Calculated properties

- MnFeAs (P4/nmm), +3% axial strain in the [110] direction: PET-OMat-S (machine-learned potential) volume 13.9 Å³/atom; vs measured: unstrained MnFeAs (P4/nmm): volume 14.00 Å³/atom (diffraction)
- ordered In₀.₆Al₀.₄As₀.₄Sb₀.₆ (Imm2): DFT (PBE) volume 30.9 Å³/atom
- HfTi₂V₃N₆ (C2/m), +2% axial strain in the [001] direction: PET-OMAD-S (machine-learned potential) volume 9.4 Å³/atom
- SiGe (Imm2): DFT-LDA volume 20.6 Å³/atom
- K2Ni3Se4O12 (C2/m): PBE+U volume 15.6 Å³/atom
- Ru2IrNiSi8 (R3m), at 5 GPa: PET-OMAD-S (machine-learned potential) volume 14.0 Å³/atom
- Zr₃Si₃N₈ (P6̄), under biaxial strain of +0.8% in the (0001) plane: DFT (PBE) volume 14.0 Å³/atom
- Ru₃NiGeSi₃ (Pm): DFT (PBEsol) volume 13.3 Å³/atom
- PbSiGe₂ (P3m1): DFT-LDA volume 24.7 Å³/atom
- B2 TiRu (Pm-3m): DFT (PBEsol) volume 14.1 Å³/atom; vs measured: volume 14.42 Å³/atom (diffraction)
- cubic BaZrO₃ (Pm3̄m), starting from the Pm-3m structure: MACE-MPA-0 (machine-learned potential) volume 15.4 Å³/atom; vs measured: volume 14.73 Å³/atom (diffraction)
- Li₂AuSb (F4̄3m): r2SCAN meta-GGA volume 17.5 Å³/atom; vs measured: volume 16.71 Å³/atom (diffraction)
- Cd₂Hg₅Te₇ (R3m): DFT (PBEsol) volume 34.5 Å³/atom
- ordered Hf₀.₅Zr₀.₅ (P6̄m2): WC volume 22.2 Å³/atom
- γ-Ge₃N₄ (Fd3̄m): DFT (PBE) volume 10.2 Å³/atom
- V2Se5 (I4/mmm), at 3 GPa: DFT (PBEsol) volume 31.5 Å³/atom
- PbSiF₆ (R3̄), under biaxial strain of +1% in the (101̄0) plane: SevenNet-0 (machine-learned potential) volume 15.9 Å³/atom
- LiLaIn₆ (P4/mmm), +3% axial strain in the [110] direction: DFT (PBEsol) (remark: doubtful: the k-mesh, or the interpolation on it, may be too coarse) volume 24.4 Å³/atom
- CuZr (Cmcm): PET-MAD-S 1.6 (machine-learned potential) volume 17.5 Å³/atom
- Ca5V3O12 (P-1): PBE+U volume 11.9 Å³/atom
- 14H-SiC: PET-OMAD-S (machine-learned potential) volume 10.3 Å³/atom; vs measured: volume 10.35 Å³/atom (diffraction)
- hexagonal La₂O₃ (P3̄m1): DFT (PBE) volume 16.7 Å³/atom; vs measured: La2O3 (Ia-3): volume 18.62 Å³/atom (diffraction)
- TlInCr₄O₉ (C2/m): PBE+U volume 12.0 Å³/atom
- sillimanite (Al2SiO5) (Pnma), +1% uniaxial strain along [001]: rigid-ion Morse (force field) volume 10.1 Å³/atom; vs measured: unstrained Al2SiO5 (Pnma): volume 10.35 Å³/atom (diffraction)
- InGaAlSb₃ (P3m1), +3.6% axial strain in the [112̄0] direction: MACE-MPA-0 (machine-learned potential) volume 32.3 Å³/atom
- VMoS₂ (P3̄m1): DFT (PBE) volume 14.0 Å³/atom
- CoIn3 (P42/mnm): DFT (PBEsol) volume 20.3 Å³/atom; vs measured: volume 20.68 Å³/atom (diffraction)
- Au₃Al₂GaSe₆ (Cm): revPBE volume 28.1 Å³/atom
- ordered HfS₀.₅SeTe₀.₅ (P3m1), under 1.5 GPa: PBE+D3(BJ) volume 23.6 Å³/atom
- Ag (Fm-3m): RPBE volume 19.0 Å³/atom; vs measured: volume 17.05 Å³/atom (293 K, diffraction)
- Sc2In3GaN6 (P4mm): SevenNet-0 (machine-learned potential) volume 12.1 Å³/atom
- SrAl₂ZrO₆ (Imm2), under 1.5 GPa: DFT (PBE) volume 10.5 Å³/atom